| crystal | space group | theory | remark | result | experiment |
|---|---|---|---|---|---|
| tetragonal NaCoN (sodium cobalt nitride) | P4_2/mmc, No. 131 | DFT (r2SCAN) | - | maximum on-site magnetic moment 1.90 μ_B; μ0M 0.00 T; energy advantage of parallel spin alignment over the best alternative arrangement -327 meV per magnetic atom | - |
| trigonal EuPO3 | P312, No. 149 | r2SCAN+rVV10 | - | maximum on-site magnetic moment 6.78 μ_B; μ0M 1.05 T; energy advantage of parallel spin alignment over the best alternative arrangement 2 meV per magnetic atom | - |
| Fe4NiAl8 | I-42m | DFT (r2SCAN) | - | maximum on-site magnetic moment 2.49 μ_B; μ0M 0.00 T; absolute spin polarisation at the Fermi level 0.0 %; energy advantage of parallel spin alignment over the best alternative arrangement -33 meV per magnetic atom | - |
| monoclinic NaCo2Mn3O8 (sodium cobalt manganese oxide) | C2/m, No. 12 | DFT (r2SCAN) | - | maximum on-site magnetic moment 3.19 μ_B; μ0M 0.32 T; energy advantage of parallel spin alignment over the best alternative arrangement -95 meV per magnetic atom | - |
| cubic Cu3Mg4ZrO12 (copper magnesium zirconium oxide) | Im-3, No. 204 | DFT (r2SCAN) | the magnetic order is undecided | maximum on-site magnetic moment 0.26 μ_B; μ0M 0.18 T; energy advantage of parallel spin alignment over the best alternative arrangement 3 meV per magnetic atom | - |
| Ra2FePdO6 | C2/m | r2SCAN+U | - | maximum on-site magnetic moment 3.28 μ_B; μ0M 0.00 T; energy advantage of parallel spin alignment over the best alternative arrangement -3 meV per magnetic atom | - |
| monoclinic NaPdZr2F11 (sodium palladium zirconium fluoride) | C2/m, No. 12 | DFT (PBE) | - | maximum on-site magnetic moment 1.40 μ_B; μ0M 0.00 T; energy advantage of parallel spin alignment over the best alternative arrangement -7 meV per magnetic atom | - |
| rhombohedral Sc7BCl12 | R-3, No. 148 | DFT (PBE) | - | maximum on-site magnetic moment 0.16 μ_B; μ0M 0.04 T; absolute spin polarisation at the Fermi level 18 %; energy advantage of parallel spin alignment over the best alternative arrangement 1 meV per magnetic atom | - |
| hexagonal La-Fe-Ni compound LaFeNi4 | P6/mmm, No. 191 | DFT (r2SCAN) | - | maximum on-site magnetic moment 2.99 μ_B; μ0M 0.57 T; absolute spin polarisation at the Fermi level 48 %; energy advantage of parallel spin alignment over the best alternative arrangement 43 meV per magnetic atom | LaFeNi4 (alloy, P6/mmm): ordered moment 2.11 μB (for Fe, 20 K, neutron powder diffraction) |
| quadruple perovskite Mn4CdCu3O12 | - | DFT (PBE) | - | maximum on-site magnetic moment 2.26 μ_B; μ0M 0.55 T; energy advantage of parallel spin alignment over the best alternative arrangement 23 meV per magnetic atom | - |
| triclinic CoFeO4H2 | P-1, No. 2 | DFT (r2SCAN) | - | maximum on-site magnetic moment 3.84 μ_B; μ0M 0.00 T; energy advantage of parallel spin alignment over the best alternative arrangement -11 meV per magnetic atom | - |
| tetragonal Ce-Mn-Al compound CeMn4Al8 | I4/mmm, No. 139 | DFT (r2SCAN) | - | maximum on-site magnetic moment 2.89 μ_B; μ0M 0.00 T; absolute spin polarisation at the Fermi level 0.0 % | - |
| La2NiMnO6 | P63/mmc | r2SCAN+rVV10 | - | maximum on-site magnetic moment 2.47 μ_B; μ0M 0.00 T; energy advantage of parallel spin alignment over the best alternative arrangement -1 meV per magnetic atom | La2NiMnO6 (B-site ordered monoclinic double perovskite, P21/c): saturation moment per atom 0.425 μB (ceramic, 10 K, SQUID-VSM magnetometry); La2NiMnO6 (double perovskite): ordered moment 3 μB (ceramic, for Mn, neutron diffraction) |
| Mg2MnWO6 | R3 | r2SCAN+U | - | maximum on-site magnetic moment 4.09 μ_B; μ0M 0.00 T; energy advantage of parallel spin alignment over the best alternative arrangement -3 meV per magnetic atom | - |
| CrMoF6 | Fm-3m | r2SCAN+U | - | maximum on-site magnetic moment 2.38 μ_B; μ0M 0.00 T; energy advantage of parallel spin alignment over the best alternative arrangement -80 meV per magnetic atom | - |
| triclinic Sr4MnO5 (strontium manganese oxide) | P-1, No. 2 | r2SCAN+U | - | maximum on-site magnetic moment 3.85 μ_B; μ0M 0.00 T; energy advantage of parallel spin alignment over the best alternative arrangement -74 meV per magnetic atom | - |
| inverse spinel nickel cobalt oxide | Imma, No. 74 | DFT (r2SCAN) | - | maximum on-site magnetic moment 2.51 μ_B; μ0M 0.35 T; absolute spin polarisation at the Fermi level 100 %; energy advantage of parallel spin alignment over the best alternative arrangement -104 meV per magnetic atom | NiCo2O4 (spinel, Fd-3m): saturation moment per atom 0.179 μB |
| tetragonal Mn-Au compound MnAu4 | I4/m, No. 87 | DFT (r2SCAN) | - | maximum on-site magnetic moment 4.29 μ_B; μ0M 0.60 T; absolute spin polarisation at the Fermi level 5 %; energy advantage of parallel spin alignment over the best alternative arrangement 21 meV per magnetic atom | ordered moment 4.15 μB (for Mn, ordered alloy), saturation moment per atom 0.83 μB (Ni4Mo type, 0 K, ordered state) |
| trigonal K2Ba2V3F12 (potassium barium vanadium fluoride) | P3, No. 143 | r2SCAN+rVV10 | the magnetic order is undecided | maximum on-site magnetic moment 2.20 μ_B; μ0M 0.13 T; energy advantage of parallel spin alignment over the best alternative arrangement -122 meV per magnetic atom | - |
| hexagonal MnNiAs (manganese nickel arsenide) | P-62m, No. 189 | DFT (PBE) | - | maximum on-site magnetic moment 3.08 μ_B; μ0M 0.00 T; absolute spin polarisation at the Fermi level 0.0 %; energy advantage of parallel spin alignment over the best alternative arrangement -29 meV per magnetic atom | - |
| tetragonal Fe2BrF5 | P4/nbm, No. 125 | r2SCAN+U+rVV10 | - | maximum on-site magnetic moment 4.00 μ_B; μ0M 0.00 T; energy advantage of parallel spin alignment over the best alternative arrangement -173 meV per magnetic atom | - |
| monoclinic CrCs2PS5 | P2_1/m, No. 11 | r2SCAN+rVV10 | - | maximum on-site magnetic moment 2.68 μ_B; μ0M 0.00 T; energy advantage of parallel spin alignment over the best alternative arrangement -5 meV per magnetic atom | - |
| triclinic Cr3O8B2 | P-1, No. 2 | DFT (PBE) | - | maximum on-site magnetic moment 1.98 μ_B; μ0M 0.00 T; energy advantage of parallel spin alignment over the best alternative arrangement -48 meV per magnetic atom | - |
| monoclinic Ta2NiTe2 (tantalum nickel telluride) | C2/m, No. 12 | r2SCAN+rVV10 | the magnetic order is undecided | maximum on-site magnetic moment 0.29 μ_B; μ0M 0.00 T; absolute spin polarisation at the Fermi level 0.0 %; energy advantage of parallel spin alignment over the best alternative arrangement -3 meV per magnetic atom | - |
| hexagonal CsBaPt2As2 (cesium barium platinum arsenide) | P-6m2, No. 187 | DFT (r2SCAN) | - | maximum on-site magnetic moment 0.08 μ_B; μ0M 0.03 T; absolute spin polarisation at the Fermi level 13 %; energy advantage of parallel spin alignment over the best alternative arrangement 0.9 meV per magnetic atom | - |
| rhombohedral NbVCl6 (niobium vanadium chloride) | R-3, No. 148 | r2SCAN+U | - | maximum on-site magnetic moment 2.45 μ_B; μ0M 0.00 T | - |
| quadruple perovskite Mn4Cu3CeO12 | - | DFT (r2SCAN) | - | maximum on-site magnetic moment 2.89 μ_B; μ0M 0.66 T; absolute spin polarisation at the Fermi level 96 %; energy advantage of parallel spin alignment over the best alternative arrangement -83 meV per magnetic atom | - |
| cubic Gd-Ru-Ga compound GdRuGa3 | Pm-3m, No. 221 | DFT (r2SCAN) | - | maximum on-site magnetic moment 7.08 μ_B; absolute spin polarisation at the Fermi level 5 % | - |
| triclinic LiMnSO4F | P-1, No. 2 | DFT (r2SCAN) | - | maximum on-site magnetic moment 4.18 μ_B; μ0M 0.00 T; energy advantage of parallel spin alignment over the best alternative arrangement -15 meV per magnetic atom | - |
| Rb2CoO3 | Cmcm | r2SCAN+U | - | maximum on-site magnetic moment 2.13 μ_B; μ0M 0.00 T; energy advantage of parallel spin alignment over the best alternative arrangement -34 meV per magnetic atom | - |
| rhombohedral Li2NiMn3O8 (lithium nickel manganese oxide) | R-3m, No. 166 | DFT (PBE) | - | maximum on-site magnetic moment 2.41 μ_B; μ0M 0.59 T; absolute spin polarisation at the Fermi level 100 %; energy advantage of parallel spin alignment over the best alternative arrangement -72 meV per magnetic atom | LiNi0.5Mn1.5O4 (P4332): ordered moment 2.8 μB (for Mn, at 5 K, by neutron diffraction, on a powder); LiNi0.5Mn1.5O4 (cation-ordered cubic spinel, P4332): saturation moment per atom 0.4571 μB (powder, 2 K, VSM magnetization isotherm) |
| monoclinic Ni2Ga2O5 (nickel gallium oxide) | C2/m, No. 12 | r2SCAN+U | - | maximum on-site magnetic moment 1.66 μ_B; μ0M 0.00 T; energy advantage of parallel spin alignment over the best alternative arrangement -73 meV per magnetic atom | - |